Computed values

In experiments on Ta2Si (tetragonal, I4/mcm), the formation enthalpy is -125.6 kJ/mol, or -0.4339 eV/atom. When Ta2Si (ditantalum silicide) in P4/nmm is calculated with DFT (r2SCAN), the enthalpy of formation is -0.42 eV atom⁻¹. When the rubidium thorium bromide Rb2ThBr6 in I4/m is calculated with DFT (r2SCAN), the total magnetic moment per atom is 0.00 μ_B/atom. We ran DFT (r2SCAN) on Pb2AlO2(AsO4) in Pmn2_1 and found that its total magnetic moment per atom is 0.00 μ_B/atom. We ran DFT (r2SCAN) on the protactinium osmium rhodium phosphide Pa3Os2RhP3 in P-6m2 and found that its enthalpy of formation is -1.07 eV atom⁻¹. When ZrCuSiAs-type LaMnAsO (transition: Néel) is calculated with r2SCAN fit to orders, mean field, the mean-field Néel temperature T_N from energy mapping is 1416 K. When KB6 (potassium hexaboride) in Pm-3m is calculated with DFT (r2SCAN), the shear modulus G is 113 GPa and the Young modulus is 267 GPa. Experimentally, MgNi2Sb (Fm-3m) has a volume of 13.84 Å³/atom (diffraction). When the magnesium nickel antimonide MgNi2Sb in Fm-3m (compare: mixture) is calculated with DFT-PBEsol, the volume V from the PBE functional revised for solids (PBEsol) is 14.14 A^3/atom and the PBEsol formation energy is -0.252 eV atom⁻¹. When K2Se2 (potassium diselenide) in P-62m is calculated with r2SCAN+rVV10, the crystallographic density D_x is 2.90 g/cm3, the formation energy with respect to competing phases is -19 meV per atom and the cohesion energy is 2.92 eV atom⁻¹. When the potassium nickel fluoride KNi2F6 in Fm-3m is calculated with DFT (r2SCAN), the shear modulus G is 53 GPa and the Young modulus is 136 GPa. When AgMnF4 in P-1 is calculated with r2SCAN+rVV10 (remark: the magnetic order is undecided), the largest site-resolved magnetic moment is 3.22 μ_B, the magnetization is 0.63 T and the magnetic energy difference ΔE = E_other − E_FM (lowest-energy other order) is 0.0 meV per magnetic atom. When Sr4MnO5 in P21/m is calculated with r2SCAN+U, the enthalpy of formation is -2.77 eV atom⁻¹. We ran DFT (r2SCAN) on LiPd5Zn4 in P4/mmm and found that its crystallographic density D_x is 9.68 g/cm3, its formation energy with respect to competing phases is 23 meV per atom, its cohesion energy is 3.37 eV atom⁻¹ and its DOS at the Fermi level is 0.22 per eV per atom. When RbLaTiO4 in P4/nmm is calculated with DFT (r2SCAN), the volume is 15.5 A^3/atom. When CsMnCl4 in P4/mbm is calculated with r2SCAN+U+rVV10, the largest site-resolved magnetic moment is 3.81 μ_B, the magnetization is 0.00 T and the magnetic energy difference ΔE = E_other − E_FM (lowest-energy other order) is -4 meV per magnetic atom. When VKrF4 in P4/mbm is calculated with r2SCAN+rVV10, the enthalpy of formation is -2.62 eV atom⁻¹. We ran hybrid DFT (HSE06) on perovskite LuGaO3 in Pnma and found that its calculated energy band gap is 5.74 eV. We ran DFT (r2SCAN) on InAlSe3 in R3m and found that its volume is 26.2 A^3/atom. In the lab, Ba2YInSe5 (Cmc21) shows a volume of 29.37 Å³/atom (153 K, diffraction). When the barium yttrium indium selenide Ba2YInSe5 in Cmc2_1 is calculated with r2SCAN+rVV10, the volume is 29.7 A^3/atom. We ran r2SCAN+U+rVV10 on the vanadium rhenium bromide VReBr6 in P4_2/m and found that its volume is 30.0 A^3/atom. We ran DFT (r2SCAN) on Tl7Sb6S13 in R-3 and found that its enthalpy of formation is -0.37 eV atom⁻¹. We ran DFT (r2SCAN) on RbP3O8 in P1 and found that its calculated energy band gap is 5.63 eV. When KAgC2O5 in P-1 is calculated with r2SCANh, the calculated energy band gap is 3.84 eV. When the potassium silver chromium telluride K3Ag2CrTe3 in P4/nmm is calculated with DFT (r2SCAN), the crystallographic density D_x is 4.68 g/cm3, the formation energy with respect to competing phases is 63 meV per atom and the cohesion energy is 2.77 eV atom⁻¹. When ThIn intermetallic in P4/mmm is calculated with DFT (r2SCAN), the total magnetic moment per atom is 0.00 μ_B/atom.